Benchmark for Th2S3-type Ti2O3 (Pnma)

Bulk modulus
- calculated, r2SCAN+rVV10: 265 GPa
- calculated, PBE: 234 GPa
- calculated, r²SCAN: 258 GPa
- calculated, r2SCAN+U: 209 GPa
- lab: 258.3 GPa (powder, synchrotron X-ray diffraction under pressure)